ScGeSe in P4/nmm, (100)-oriented surface, thickness t = 9.2 Å / GGA-PBEsol / surface energy 1.22 J/m²
ordered Rb0.25K0.75GaH in Pm / SevenNet-l3i5+D3(BJ) (machine-learned potential) / bulk modulus 32 GPa
TiRh2Ni in P4/mmm, neutral nickel antisite on the rhodium site (Ni_Rh), 32-atom supercell, elemental reference states / HSE06 hybrid DFT (remark: doubtful: it includes the strain energy of another functional's geometry) / defect formation energy 0.58 eV
Ba2Se3 in Cmc2_1, neutral barium vacancy (V_Ba), 30-atom host supercell / HSE12 / calculated widest gap near the Fermi level 2.263 eV / calculated gap between filled and empty levels 2.263 eV
Ca3Cu2Zn2Sb4 in P-3m1, gallium-for-zinc substitution (Ga_Zn), 1/6 substitution / GGA-PBEsol / density of states within about 0.4 eV of the Fermi level 0.193 states/eV per atom
ordered SrPtGa0.5Al0.5 in C2/c, neutral gallium vacancy (V_Ga), 24-atom supercell, elemental reference states / GGA-PBEsol / defect formation energy 1.62 eV
NbPd2 in I4/mmm, (100)-oriented surface, thickness t = 8.4 Å / HSE06 hybrid DFT / work function 4.35 eV
HfSiSe4 in I4_1/a / PET-OMat-S (machine-learned potential) / shear modulus (Hill average) 26.29 GPa / Young's modulus (Hill average) 70.94 GPa / elastic constant C11 144.6 GPa / elastic constant C12 57.15 GPa / elastic constant C13 51.53 GPa / elastic constant C33 104.9 GPa
ordered TaWSe3.5Te0.5 in Pm, niobium-for-tantalum substitution (Nb_Ta) (next to 5 Se and 1 Te), 1/4 substitution / BEEF-vdW / density of states within about 0.4 eV of the Fermi level 0.458 states/eV per atom
NaCd4P3 in R-3m, (11-20) surface, 6.5 Å film / sX-LDA / ionization potential 4.99 eV
PtNiCu3 in Imm2, (110) surface, 4.2 Å film / AM05 / work function 5.12 eV
VFe4AlSi2 in R-3m, (11-20) surface, 5.9 Å film / WC (remark: doubtful: it includes the strain energy of another functional's geometry) / surface energy 2.91 J/m²
SnC2O4 in C2/c / r2SCAN+rVV10 / lattice constant a 10.26 Å / lattice constant b 5.427 Å [experiment: a = 10.33, b = 5.48, c = 8.2 Å (powder X-ray diffraction, on the paper's own axes)]
ordered In0.8Al0.2N in Cm, neutral aluminum self-interstitial (Al_i), 30-atom host supercell / r2SCAN meta-GGA / largest shift of a host atom 0.361 Å
Ag3Al4 in R-3m, (10-11)-oriented surface, thickness t = 7.6 Å / GGA-PBEsol / work function 4.31 eV
Sr2CoNbO6 in Fm-3m, Rb substituting for Sr, 1 in 8 / GGA-PBEsol (remark: doubtful) / net spin moment of the cell 0.334 μB / largest spin moment on one atom 0.066 μB
HfAuN in Pmmn, (100)-oriented surface, thickness t = 9.2 Å / MVS / work function 3.64 eV
CsInBr3 in P-1, iodine-for-bromine substitution (I_Br) (site 1 of 3), 1/18 substitution / B1WC / calculated widest gap near the Fermi level 3.662 eV / calculated gap between filled and empty levels 3.662 eV
Zr4IrGa in I422, (100)-oriented surface, thickness t = 13.2 Å / r2SCAN-L / density of states within about 0.2 eV of the Fermi level 1.059 states/eV per atom
Y2Pt6P in C2/m, S substituting for P, 16.7% S / TM / density of states within about 0.4 eV of the Fermi level 0.403 states/eV per atom
Fe3PtNi2, slab model of the (110) surface, ≈7-Å-thick layer, indices in the ordered crystal's lattice basis / GGA-PBEsol / lattice constant a 3.646 Å / lattice constant b 10.61 Å / mean distance to the nearest neighbour 2.439 Å / height between the outermost atoms 5.724 Å
Ti5Si3 in P63/mcm, Au substituting for Ti (15-fold site), 1 in 20 / r2SCAN+SOC / substitution energy 1.43 eV
Hg3STe2 in I-4m2, (100)-oriented surface, thickness t = 6.7 Å / N12-SX / electron affinity 4.10 eV
Ti3Se2S3Te in P1 / r2SCAN+D3(BJ) / density of states within about 0.4 eV of the Fermi level 0.292 states/eV per atom / energy of mixing from Ti3S5Te and Ti3Se5Te in the P31m structure -0.752 meV/atom
ordered Sb2S0.5Te2.5 in Cm, freestanding sheet, 1-layer / rVV10 (remark: doubtful) / hole mass (harmonic mean over directions) 0.282 m_e
MnIr2Al4 in R-3m / GGA-PBEsol / lowest optical phonon at the zone centre (negative if imaginary) 84.21 cm⁻¹
L12 CrPt3, aluminum-for-platinum substitution (Al_Pt), 1/24 substitution / r2SCAN meta-GGA / density of states within about 0.4 eV of the Fermi level 0.929 states/eV per atom / spin polarisation near the Fermi level 57.28 % / largest spin moment on one atom 3.223 μB
Ti5Mn4Co in P4/mmm, (110) surface, 8.3 Å film / r2SCAN meta-GGA (remark: doubtful) / mean distance to the nearest neighbour 2.562 Å / distance between the film's outermost nuclei 6.866 Å / shortest distance between two atoms 2.412 Å
Sc6PtSe5 in C2/m, (010)-oriented surface, thickness t = 17.2 Å / EV93 / work function 2.63 eV
BeGePAs in I212121, neutral Ge-on-P antisite, 64-atom cell / r2SCAN meta-GGA / mean outward shift of the defect site's first shell of neighbours 0.059 Å / largest shift of a host atom 0.125 Å
Ca3LaPt8 in Cm, Sr substituting for Ca (next to 4 Ca and 12 Pt), 1 in 9 / HSE06 hybrid DFT / density of states within about 0.4 eV of the Fermi level 0.506 states/eV per atom
Mg2YAg in Imm2 / r2SCAN meta-GGA / volume 22.2 Å³ per atom